DFT results

Formula  Space group  Theory  Remark  Formation energy [eV atom⁻¹]  lab value
TaMoSe4  P-6m2  PBE+D3(BJ)  -  -0.73  -
La3CoBr3  Pm-3m  PET-OMat-S (machine-learned potential)  -  -1.25  -
HfSn2SiO8  Pmmm  r2SCAN meta-GGA  -  -2.48  -
IrCo2NiAl4  Pmm2  r2SCAN meta-GGA  doubtful: it includes the strain energy of another functional's geometry  -0.72  -
NbMn2  P63/mmc  PET-OMat-S (machine-learned potential)  -  -0.19  formation enthalpy -45.2 kJ/mol (at 298 K, by drop calorimetry)
ordered WS0.75Te1.25  P3m1  rVV10  -  -0.26  -
RuW7  Im-3m  SevenNet-l3i5 (machine-learned potential)  -  0.03  -
Li5Sn7  I4mm  GGA-PBE  -  -0.18  -
WMoS4  P-6m2  PBE+D3(BJ)  -  -0.98  -
Mg2Cd4S3Se3  P3m1  PET-MAD-S 1.6 (machine-learned potential)  -  -1.04  -
Pd2Ni2SiGe3  Pm  PET-OMat-S (machine-learned potential)  -  -0.38  -
TiRuCN  Cm  GGA-PBEsol  -  -0.46  -
Mo3InTe3  P63/m  GGA-PBE  doubtful: it includes the strain energy of another functional's geometry  -0.21  -
Rb2InGaSe4  I-42m  PET-OMat-S (machine-learned potential)  -  -0.91  -
Al2InGaO6  P-3m1  DFT-LDA  -  -2.73  -
Ga2NBr  P-6m2  r2SCAN meta-GGA  doubtful: it includes the strain energy of another functional's geometry  -0.23  -
NbWO5  I4mm  GGA-PBEsol  doubtful: it includes the strain energy of another functional's geometry  -2.25  -
Co3Au3Sn2  P-6m2  GGA-PBE  doubtful: it includes the strain energy of another functional's geometry  0.24  -
HfZrTi2Se8  C222  PET-OMat-S+D3(BJ) (machine-learned potential)  -  -1.02  -
ordered Mg0.5Zn0.5O  R-3m  GGA-PBE  -  -2.01  -
Ti3SiO8  R-3  SevenNet-0 (machine-learned potential)  -  -2.77  -
HfC  P63/mmc  DFT-LDA  doubtful: it includes the strain energy of another functional's geometry  -0.71  HfC (cubic, Fm-3m): formation enthalpy -225.9 kJ/mol (298 K)
SnS  Pnma  DFT-LDA  -  -0.52  formation enthalpy -100 kJ/mol
CuZr  Cm  r2SCAN meta-GGA  -  -0.15  -